Crystal & Space group & System & observed & Theory & Result \\
\hline
SbGaO2Se & P4mm & +1.5% biaxial strain in the (001) plane, other dimensions held & - & r²SCAN0 & threshold energy for strong absorption (10 per micrometer) 3.776 eV; reflectivity at 589 nm 20.85 %; 589 nm refractive index 2.681; extinction coefficient at 589 nm 0.000; 193 nm refractive index 2.580; extinction coefficient at 193 nm 1.862 \\
Cs2NiRh2S4 & Fmmm, No. 69 & - & - & PET-OMat-S (machine-learned potential) & atomic volume 26.3 Å³ per atom \\
SbSc3Se2Te4 & Pm, No. 6 & - & - & rev-vdW-DF2 & conduction-band effective mass 0.64 m_e \\
zinc monosulfide & P3m1, No. 156 & +2% (10-10) biaxial strain & - & Stillinger-Weber (force field) & E_strained − E_unstrained 4.442 meV atom⁻¹; direction-averaged in-plane stress σip (positive for tension) 1.796 GPa \\
cadmium metasilicate & Pnma, No. 62 & - & CdSiO3 (P21/c): volume 12.62 Å³/atom (293 K, diffraction) & MACE-MPA-0 (machine-learned potential) & atomic volume 9.5 Å³ per atom \\
FeMnNi5Pt & Amm2, No. 38 & - & - & DFT-r2SCAN & total magnetic moment per atom 1.34 μB per atom \\
NiPtSn8 & C222 & - & - & DFT (LDA) & density of states within about 0.2 eV of the Fermi energy 0.367 states/eV per atom \\
CsCl-type CoGa & - & +3.6% uniaxial deformation along [001] & - & GW (G₀W₀@PBE) & calculated band gap 0.00 eV \\
Pt2S7Se3Zr3 & P3m1, No. 156 & - & - & MN15-L & calculated lowest direct band-gap energy E_dir 0.787 eV \\
ordered Sr0.8Ca0.2Te & R-3m, No. 166 & constrained to the Ba4CaTe5 lattice & - & B1WC & calculated lowest direct band-gap energy E_dir 2.983 eV \\
CGa2Sc4 & I4/mmm, No. 139 & - & - & DFT-r2SCAN & mass per unit volume 4.066 g/cc; mean nearest-neighbor separation 2.395 angstrom; a-axis length 4.478 angstrom; c-axis length 13.50 angstrom; mean radius of the first coordination shell around the scandium site 2.244 angstrom \\
Pt2SSe5Ta & P3m1, No. 156 & - & - & DFT-HSE06 & calculated band gap 0.00 eV \\
ordered Zr0.25Ti0.75Si0.75Ge0.25 & Pm, No. 6 & strained +1.8% in shear between [100] and [010] & - & DFT (LDA) & density of states within about 0.2 eV of the Fermi energy 0.394 states/eV per atom \\
Br2ClV & Ama2, No. 40 & constrained to the TiBr2Cl lattice & - & DFT (LDA) & calculated band gap 0.00 eV \\
ordered RbO2I0.25Cl0.75 & Imm2, No. 44 & -2% uniaxial deformation along [010] & - & DFT-r2SCAN & first-shell O bond distance (max.) 1.869 angstrom; mean ε_trans 0.448 % \\
Lu5SbBi4 & I4/m & - & - & MACE-MPA-0 (machine-learned potential) & elastic constant C44 20.10 GPa; ν_VRH 0.272; vL (polycrystal) 3.067 km s⁻¹; polycrystalline transverse sound velocity 1.717 km s⁻¹; Debye temperature derived from elastic moduli 184.1 K \\
BaCoNi3O8 & R-3m, No. 166 & - & - & DFT-PBEsol & polycrystalline transverse sound velocity 2.708 km s⁻¹; Debye temperature derived from elastic moduli 385.5 K \\
CaLa2SiO6 & R-3 & - & - & DFT-r2SCAN & elastic constant C13 104.3 GPa; elastic constant C33 267.7 GPa; elastic constant C44 57.49 GPa; ν_VRH 0.325; vL (polycrystal) 6.391 km s⁻¹; polycrystalline transverse sound velocity 3.256 km s⁻¹ \\
CdPb3S6Sn2 & C2/m, No. 12 & - & - & PBEsol0 & atomic volume 24.1 Å³ per atom \\
N3Y4 & R-3m, No. 166 & at a pressure of 4 GPa & - & DFT-r2SCAN & a-axis length 3.454 angstrom; c-axis length 34.12 angstrom; mass per unit volume 5.617 g/cc; mean nearest-neighbor separation 2.366 angstrom; d_min(N–first shell) 2.333 angstrom; first-shell N bond distance (max.) 2.508 angstrom \\
AsGaNi2O6 & R3, No. 146 & - & - & DFT-PBEsol & atomic volume 9.5 Å³ per atom \\
Nb2P7SiTa2 & P1, No. 1 & - & - & LDA+SOC & density of states within about 0.4 eV of the Fermi energy 0.338 states/eV per atom \\
Zr2WTiTe8 & C2/m & -4.5% biaxial strain in the (100) plane, other dimensions held & - & r²SCAN+rVV10 & mean nearest-neighbor separation 2.766 angstrom; d_min(Zr–first shell) 2.818 angstrom; first-shell Zr bond distance (max.) 2.857 angstrom \\
Ba2BiNbO6 & C2/m, No. 12 & - & Ba2BiNbO6 (double perovskite, R-3): band gap 2.8 eV (film, 300 K, UV-vis-NIR absorption) & DD-r²SCANH & calculated band gap 3.41 eV \\